Computed values

At the DFT (PBEsol) level, CsCl-type ZnAu (lattice parameters set to TiAu values) shows an average nearest-neighbor distance of 2.796 Å and an average distance from the Zn site to its 8 nearest neighbors of 2.796 Å.

At the PW91 level, LuYGa2O6 (space group P4/mmm) (remark: doubtful: it includes the strain energy of another functional's geometry) shows a ΔHf of -2.46 eV per atom.

According to DFT (PBE), ordered CdBeS1.5Te0.5 (space group P3m1) has a softest optical mode frequency at q = 0 (negative if unstable) of 18.04 cm-1.

At the DFT (PBE) level, Hf4Ti4Co7In15 (space group Imm2) shows a net spin moment of 0.00 μB per atom.

At the PBE+D3(BJ) level, GeF2 (space group Pnma) (+1.5% (001) biaxial strain, out-of-plane dimension fixed) shows a calculated band gap Eg of 4.14 eV.

According to GW (G0W0 from PBE), Hg2ZnTe3 (space group C2) (+1% isotropic strain within the (001) plane) has a calculated direct gap Eg,dir of 1.365 eV.

At the DFT (PBE) level, In2B5AlN8 (space group P3m1) (+2% (0001) biaxial strain, out-of-plane dimension fixed) shows a density of electronic states g(E) within roughly 0.4 eV on either side of the Fermi level of 0.046 states/eV per atom, a ΔE vs. the undeformed cell of 9.368 meV per atom and a direction-averaged in-plane stress σip (positive for tension) of 8.778 GPa.

According to rVV10, Sb2S3 (space group R-3m) (-1.5% isotropic strain within the (0001) plane) has an atomic volume of 24.8 Å3/atom. Measurements on unstrained Sb2S3 (Pnma) find a volume of 24.25 Å³/atom (173 K, diffraction).

According to PET-MAD-S 1.6 (machine-learned potential), Si5GeN8 (space group Pm) (-0.75% uniaxial strain along [100]) has an atomic volume of 10.7 Å3/atom.

According to DFT-LDA, Bi2PbSnO6 (space group R-3) has a ΔHf of -1.34 eV per atom.

According to DFT (PBE), GeSi2O6 (space group C2) has a ΔHf of -2.38 eV per atom.

At the DFT (PBEsol) level, Sr2BiTaO6 (space group I4/m) shows a directionally averaged hole effective mass (harmonic mean) of 0.470 mₑ.

According to r2SCAN meta-GGA, BaMn2As2 (space group I4/mmm) (+3% isotropic strain within the (110) plane) has a net spin moment of 0.00 μB per atom.

At the LAK level, NbTa5IrPt (space group Pmm2) (+1% isotropic strain within the (100) plane) shows a density of electronic states g(E) within roughly 0.2 eV on either side of the Fermi level of 0.699 states/eV per atom.

According to DFT-LDA, ordered Sn0.5Ge0.5S0.5Se0.5 (space group P3m1) has a softest optical mode frequency at q = 0 (negative if unstable) of 52.58 cm-1.

According to HSE06 hybrid DFT, SiO2 (space group P6_222) (at p = 9 GPa) has a calculated band gap Eg of 7.63 eV. Experimentally, SiO2 (phase not stated) at ambient pressure has a band gap of 9.0 eV (indirect).

At the DFT (PBEsol) level, Sr3SiSe (space group P3m1) (at p = 4 GPa) shows an average electron effective mass of 0.25 mₑ.

According to DFT (PBE), GaAlNSb (space group Pmc2_1) (remark: doubtful) has a density of electronic states g(E) within roughly 0.2 eV on either side of the Fermi level of 0.369 states/eV per atom.

According to PET-OMat-S (machine-learned potential), Ni2Cu3Co3 (space group P-6m2) has a B0 of 150 GPa.

According to DFT (PBEsol), ZnTe (space group P6_422) has an atomic volume of 25.1 Å3/atom. When ZnTe (F-43m) is measured, the volume is 28.08 Å³/atom (diffraction).

At the DFT (PBE) level, C15 YFe2 (space group Fd-3m) (-4.5% isotropic strain within the (111) plane) shows an a of 7.152 Å, a theoretical density of 7.319 g/cm3, an average nearest-neighbor distance of 2.626 Å, a shortest Y nearest-neighbour distance of 2.893 Å, a d_max from Y to its first coordination shell of 3.207 Å and an out-of-plane strain ε⊥ for the (111) orientation of 3.732 %. In the lab, unstrained YFe2 (Laves phase, Fd-3m) shows a = 7.357 Å (X-ray powder diffraction).

According to DFT-LDA, NaSe2NbO7 (space group Cmcm) (remark: doubtful: it includes the strain energy of another functional's geometry) has a ΔHf of -1.86 eV per atom.

At the PW91 level, Pt2PdNiSi4 (space group Pm) (+1.5% isotropic strain within the (001) plane) shows a density of electronic states g(E) within roughly 0.2 eV on either side of the Fermi level of 0.249 states/eV per atom.

According to rev-vdW-DF2, SnSeTe (space group P3m1) (remark: doubtful: it relaxed to a cell whose proportions differ from the given one's by over 8%) has an atomic volume of 29.0 Å3/atom.

At the r²SCAN+rVV10 level, Ga2InBN4 (space group P3m1) shows an average electron effective mass of 0.19 mₑ.

At the MACE-MPA-0 (machine-learned potential) level, NbO2 (space group Pbca) (+2% isotropic strain within the (001) plane) shows a ΔE vs. the undeformed cell of 8.581 meV per atom and a direction-averaged in-plane stress σip (positive for tension) of 6.145 GPa.

At the DFT (PBEsol) level, Li2CdZnF6 (space group R3) (+2.4% uniaxial strain along [11-20]) shows a ΔE vs. the undeformed cell of 1.268 meV per atom and a σ (uniaxial, tension positive) of 1.862 GPa.

At the vdW-DF-cx level, HfV3O8 (space group Pmm2) (remark: doubtful: it includes the strain energy of another functional's geometry) shows a ΔHf of -2.74 eV per atom.

According to r2SCAN meta-GGA, β-TiPt (remark: doubtful: it includes the strain energy of another functional's geometry) has a ΔHf of -0.83 eV per atom.

At the AM05 level, Hg2AsF (space group P-6m2) (+1.5% isotropic strain within the (0001) plane) shows a density of electronic states g(E) within roughly 0.2 eV on either side of the Fermi level of 0.293 states/eV per atom and an average band velocity magnitude at EF of 5.658 10⁵ m/s.

At the GFN1-xTB (tight binding) level, NbW3S2Se6 (space group Cm) (+1.6% (001) biaxial strain, out-of-plane dimension fixed) (remark: doubtful: the average over energy may be far from the value at the Fermi level itself, and can even change the other way) shows a density of electronic states g(E) within roughly 0.4 eV on either side of the Fermi level of 0.316 states/eV per atom.

At the r2SCAN meta-GGA level, CSi7 (space group Pmm2) (remark: without LO-TO splitting) shows an ω_max(Γ) of 701 cm-1.